Computed values

We ran PET-OMAD-S (machine-learned potential) on Li$_2$ZnSnS$_4$ (I-42m) (+1.5% [100] uniaxial strain) and found that its volume is 20.8 Å³ per atom.
We ran Buckingham (force field) on rutile TiO$_2$ (under an applied pressure of 4.5 GPa) and found that its volume is 9.9 Å³ per atom. Experimentally, TiO2 (P42/mnm) at ambient pressure has a volume of 10.41 Å³/atom (diffraction).
When Pb2ZrHfO6 (P4mm) (at 7.5 GPa) is calculated with DFT (PBEsol), the volume is 13.6 Å³ per atom.
We ran PET-OMat-S (machine-learned potential) on IrMn (C2/m) and found that its volume is 13.5 Å³ per atom. When IrMn (P4/mmm) is measured, the volume is 13.53 Å³/atom (diffraction).
When NaO (P6$_3$/mmc) is calculated with AM05, the volume is 16.8 Å³ per atom. In the lab, NaO (P-62m) shows a volume of 12.40 Å³/atom (diffraction).
When aktashite (Cu$_6$Hg$_3$As$_4$S$_{12}$) (-3% [0001] uniaxial strain) is calculated with r2SCAN+D3(BJ), the volume is 19.8 Å³ per atom. When unstrained Cu6Hg3As4S12 (R3) is measured, the volume is 20.31 Å³/atom (diffraction).
When cubic perovskite BaTiO$_3$ is calculated with SevenNet-l3i5+D3(BJ) (machine-learned potential), the volume is 12.9 Å³ per atom. As measured, BaTiO3 (Pm-3m) has a volume of 12.89 Å³/atom (diffraction).
When ordered LiTa$_{0.5}$Nb$_{0.5}$O$_3$ (R-3) (ε$_{biax}$ = +2% in the (10-10) plane) is calculated with MACE-MPA-0 (machine-learned potential), the volume is 11.3 Å³ per atom.
We ran non-SCC DFTB (tight binding) on SiO2 (Pna21) and found that its volume is 13.9 Å³ per atom. In the lab, SiO2 (P3121) shows a volume of 12.62 Å³/atom (diffraction).
We ran SevenNet-l3i5 (machine-learned potential) on rhombohedral perovskite CsGeCl$_3$ (+1.5% [1-100] uniaxial strain) and found that its volume is 35.0 Å³ per atom.
When L10 FePt (P4/mmm) (-1.6% biaxial strain in the (001) plane) is calculated with r2SCAN meta-GGA, the volume is 13.7 Å³ per atom. In experiments on unstrained FePt (P4/mmm), the volume is 13.80 Å³/atom (diffraction).
When CsCoPO$_4$ (P2$_1$) is calculated with PBE+U, the volume is 17.4 Å³ per atom. Experiment gives CsCoPO4 (P21/c) a volume of 16.73 Å³/atom (diffraction).